DFT results

| compound | space group | system | functional | remark | result | experimental value |
|---|---|---|---|---|---|---|
| PbInTi4N2 | P-6m2 | (0001)-plane biaxial strain: -3.6%, cell clamped out of plane | DFT (LDA) | - | electronic density of states near the Fermi level (within about 0.2 eV) 0.619 states/eV per atom | - |
| Ge3PO4F3 | P1 | - | hybrid DFT (HSE06) | - | theoretical band gap 5.42 eV | - |
| InCu7 | Fm-3m | - | r2SCAN+SOC | - | atomic volume 12.7 Å^3/atom | - |
| B2PN | Amm2 | - | DFT (LDA) | - | wavenumber of the lowest-lying optical phonon at the Brillouin zone centre (negative if imaginary) 127.7 cm^-1 | - |
| Al4GaN2As3 | I-4m2 | - | DFT (r2SCAN) | - | shear modulus (VRH average) 58.69 GPa; E_Hill 148.6 GPa; C11 195.9 GPa; C12 60.49 GPa; C13 80.39 GPa; C33 129.3 GPa | - |
| Cs4RbKSb2 | P-6m2 | - | TPSS | - | me* 0.17 m_0 | - |
| La4Y3AlO12 | P-1 | +2.4% biaxial strain in the (100) plane | HSEsol | - | theoretical band gap 5.66 eV | - |
| TiS | P6_3/mmc | - | r2SCAN+SOC | - | electronic density of states near the Fermi level (within about 0.2 eV) 0.627 states/eV per atom; mean Fermi speed 2.674 10⁵ m/s | - |
| PdPtSi2 | P2_1/m | (010) biaxial strain, ε = +3.6% | optB88-vdW | - | atomic volume 15.9 Å^3/atom | - |
| C2HBr5 | Pnma | at 1.5 GPa | rVV10 | - | atomic volume 22.6 Å^3/atom | - |
| In2NiAu | P3m1 | - | PET-OMat-S (machine-learned potential) | without LO-TO splitting | top zone-centre optical mode 209 cm^-1 | - |
| Ag4LaBa3 | R-3m | - | DFT-PBEsol | - | atomic volume 30.2 Å^3/atom | - |
| Pd7Ta | Fm-3m | - | DFT (r2SCAN) | - | crystal density 12.70 g cm⁻³; ⟨dNN⟩ 2.776 Å; lattice parameter a 7.852 Å; average Pd-site bond length (12 nearest neighbors) 2.776 Å | - |
| Ta2Se3 | P2_1/m | - | DFT-PBEsol | - | electronic density of states near the Fermi level (within about 0.2 eV) 0.380 states/eV per atom | - |
| NiSi | Pmmn | +1.12% shear strain between [001] and [010] | N12-SX | - | theoretical band gap 0.00 eV | unstrained NiSi (Pnma): band gap = 0 eV (a metal, no gap) |
| Mn2NiZnC | P4/mmm | - | DFT-PBEsol | - | electronic density of states near the Fermi level (within about 0.2 eV) 0.720 states/eV per atom; spin polarisation near the Fermi level -55.65 %; shear modulus (VRH average) 55.17 GPa; E_Hill 152.2 GPa; C11 350.8 GPa; C12 191.3 GPa | - |